Co₂RhPd₁₂ (C2/m) | SevenNet-0 (machine-learned potential) | shear modulus (Hill average) 49.36 GPa | Young's modulus (Hill average) 134.8 GPa | highest zone-centre vibration of the computed cell 205.0 cm⁻¹ | energy of mixing from RhPd4 and CoPd4 in the R-3m structure 2.597 meV/atom | Poisson's ratio (Hill average) 0.365 | longitudinal speed of sound in a polycrystal 4.567 km/s
TaMo2N3 (P-31m), (10-10) surface, 12.9 Å film | HSEsol | density of states within about 0.2 eV of the Fermi level 0.336 states/eV per atom
Hf₅ZrC₃O₂ (P1) | MACE-MPA-0 (machine-learned potential) | shear modulus (Hill average) 105.5 GPa | Young's modulus (Hill average) 269.6 GPa | highest zone-centre vibration of the computed cell 517.8 cm⁻¹ | energy of mixing from Zr6C3O2 and Hf6C3O2 in the C2/m structure -0.357 meV/atom | Poisson's ratio (Hill average) 0.278 | longitudinal speed of sound in a polycrystal 5.361 km/s
Na₃Ba₃SbBi₂ (P-62m) | MACE-MPA-0 (machine-learned potential) | energy of formation -0.79 eV/atom
ScBiRu2O6 (R3), Hf substituting for Sc, 1 in 4 | r²SCAN+SOC (remark: doubtful: the average over energy may be far from the value at the Fermi level itself, and can even change the other way) | density of states within about 0.4 eV of the Fermi level 0.553 states/eV per atom
InAs (P4₂/mnm), Hᵢ× center, In-rich case, periodic cell with 32 atoms | PET-OMAD-S (machine-learned potential) | defect formation energy 0.70 eV
SrCa₃Pt₂Pd (R3m) | r²SCAN | energy of formation -0.80 eV/atom
ordered IrIn₀.₂Ga₀.₈ (P4/mmm), (101)-oriented surface, t_film = 11.8 Å | HSE | calculated band gap 0.00 eV
Sc₂BiSbTe₆ (Cm), sheet, number of layers: 1 | PET-OMAD-S+D3(BJ) (machine-learned potential) | energy of formation -0.54 eV/atom
CaAg2S2 (P-3m1) | HSE | calculated widest gap near the Fermi level 1.843 eV | calculated gap between filled and empty levels 1.843 eV
NdY₃S₆ (P2₁/m), (001)-oriented surface, t_film = 10.6 Å | HSE (remark: doubtful) | calculated band gap 2.47 eV
angelellite (Fe₄As₂O₁₁) | HSE (remark: not the ground state) | calculated widest gap near the Fermi level 2.444 eV | calculated gap between filled and empty levels 2.444 eV | largest spin moment on one atom 4.156 μB; vs expt.: ordered moment = 3.34 μB (for Fe, neutron powder diffraction)